r2SCAN meta-GGA run on V2FeNi3 (P4/mmm), on the lattice of Mn2FeNi3 finished: net magnetization = 0.58 μB/atom
DFT (PBEsol) run on Ta2Ru (C2/m), +1.2% uniaxial strain parallel to [100] finished: V/N = 16.3 Å^3/atom
rMS-RPBEl run on EuNiSnGe2 (I4mm) finished: net magnetization = 1.37 μB/atom
PET-OMat-S (machine-learned potential) run on LaMnP2 (R-3m) finished: C44 = 59.36 GPa, Poisson's ratio (Hill) = 0.344, polycrystalline longitudinal elastic wave velocity vl = 5.600 km/s, vt (polycrystal) = 2.732 km/s, Debye temperature from elastic wave velocities = 344.8 K
DFT-LDA run on chalcopyrite zinc germanium diarsenide finished: V/N = 21.7 Å^3/atom; vs expt.: volume = 22.40 Å³/atom (diffraction)
PET-MAD-S 1.6 (machine-learned potential) run on NbW4Mo5 (P4/mmm), +1% uniaxial strain parallel to [001] finished: E_strained − E_unstrained = 1.234 meV per atom, uniaxial stress (tension positive) = 2.546 GPa
SCAN+rVV10 run on Tm2O2Se (thulium oxide selenide) (P-3m1) finished: net magnetization = 0.80 μB/atom
r2SCAN meta-GGA run on Sc4Al2O (I4/mmm) finished: crystallographic density Dx = 3.042 g/cm³, mean nearest-neighbour (NN) spacing = 2.458 angstrom, cell parameter a = 4.268 angstrom, c lattice constant = 14.97 angstrom, mean bond length between the Al site and its 9 nearest neighbours = 3.005 angstrom